First-principles data

Crystal  Symmetry  Case  Method  Remark  Result  measured
RuAl2Co  Fm-3m, No. 225  under 15 GPa  DFT (PBEsol)  -  volume per atom 11.5 Å³ per atom  -
CePbAl2O6  R32  -2.4% biaxial strain in the (0001) plane  SevenNet-l3i5 (machine-learned potential)  -  volume per atom 10.7 Å³ per atom  -
LiAlTi2O6  Pmm2, No. 25  under 6 GPa  DFT (PBE)  doubtful  orientationally averaged effective hole mass (harmonic average) 1.531 m₀  -
ordered Cd0.25Mg0.75S0.625Se0.375  P3m1, No. 156  +3% biaxial strain parallel to (0001), zero out-of-plane strain  DFT (PBEsol)  -  ⟨d_NN⟩ 2.521 Å; d_min(S–first shell) 2.469 Å; maximum distance from S to its first-shell neighbors 2.573 Å  -
zirconium mononitride  P63/mmc, No. 194  (0001) in-plane biaxial strain of +3%  DFT (r2SCAN)  -  volume per atom 12.7 Å³ per atom  unstrained ZrN (Fm-3m): volume = 11.99 Å³/atom (diffraction)
Cs2Cd2I3Br3  R-3m  -  SevenNet-0 (machine-learned potential)  -  G_VRH 10.04 GPa; Young's modulus (Voigt–Reuss–Hill average) 26.28 GPa; elastic stiffness c11 36.10 GPa; elastic stiffness c12 16.00 GPa; elastic stiffness c13 16.89 GPa; elastic stiffness c33 34.69 GPa  -
Ti3Al5  Pmmm, No. 47  uniaxially strained by +2% along [100], zero transverse strain  DFT (PBEsol)  -  ⟨d_NN⟩ 2.765 Å; d_min(Al–first shell) 2.745 Å; maximum distance from Al to its first-shell neighbors 2.924 Å  -
HfWC2  R-3m, No. 166  +2.4% biaxial strain parallel to (11-20), zero out-of-plane strain  DFT (PBE)  -  N(E) within ~0.2 eV of E_F 0.295 states/eV per atom; average electron speed at the Fermi level 5.785 10⁵ m/s; energy relative to the unstrained structure 28.23 meV/atom; average of the two in-plane principal stresses (tension taken as positive) 15.83 GPa  -
GeWO5  I4mm  at 8 GPa  HSE06@PBE  -  computed E_gap 3.72 eV  -
platinum(IV) selenide  -  two-dimensional (2D) nanosheet  hybrid DFT (HSE06)  -  CBM depth below vacuum 4.28 eV  -
HfSnPtSe6  P3m1  -  DFT (LDA)  -  E_f -0.68 eV per atom  -
gallium(III) phosphide  R-3m, No. 166  -  DFT (PBEsol)  -  min. optical phonon freq. at Γ (imag. as negative) 69.24 cm^-1  -
Co3NiSi4  R3, No. 146  (0001) in-plane biaxial strain of -3%  DFT (PBE)  -  N(E) within ~0.2 eV of E_F 0.403 states/eV per atom  -
Pb2HfNbO6  P4/mmm, No. 123  P4/mmm chemical order, 67% hetero-pairs  DFT (PBEsol)  -  computed E_gap 0.00 eV  -
Ti2CN  P3m1, No. 156  -2.4% strain applied along the [0001] axis  PET-OMat-S (machine-learned potential)  -  energy relative to the unstrained structure 7.404 meV/atom; stress along the uniaxial loading direction (positive for tension) -9.900 GPa  -
ordered W0.75Mo0.25S1.25Se0.75  Cm, No. 8  -  PBE+D3(BJ)  -  E_f -0.81 eV per atom  -
ordered Ga0.75Al0.25P  R3m, No. 160  -  DFT (PBEsol)  -  E_f -0.45 eV per atom  -
ZrPtSi  F-43m  -0.5% biaxial strain in the (001) plane  DFT (PBE)  -  min. optical phonon freq. at Γ (imag. as negative) 206.6 cm^-1  -
VSi  Cmmm, No. 65  -  PBEsol+SOC  -  N(E) within ~0.2 eV of E_F 0.722 states/eV per atom  -
PtPdNi2  P4mm, No. 99  -  DFT (PBE)  -  ω_p ∥ c 5.207 eV; ρ × λ (directional average) 6.777 10⁻¹⁶ Ω m²; in-plane ρλ product 6.114 10⁻¹⁶ Ω m²; out-of-plane (c-axis) ρλ product 8.651 10⁻¹⁶ Ω m²  -
MnFe3Ni12  P4/mmm, No. 123  -  MEAM (force field)  -  min. optical phonon freq. at Γ (imag. as negative) 79.92 cm^-1  -
NbO2  Fm-3m  -  DFT (PBEsol)  -  density 6.866 g/cc; ⟨d_NN⟩ 2.141 Å; cell parameter a 4.944 Å; shortest interatomic distance involving Nb 2.141 Å  NbO2 (tetragonal, I41/a): density = 5.9 g/cm³ (theoretical density)
SnSi2O6  C222, No. 21  +2.4% strain applied along the [010] axis  MACE-MPA-0 (machine-learned potential)  -  energy relative to the unstrained structure 1.741 meV/atom; stress along the uniaxial loading direction (positive for tension) 1.476 GPa  -
potassium manganese trifluoride  Pm-3m, No. 221  using the KCuF3 cell parameters  DFT (PBE)  -  computed E_gap 0.82 eV  -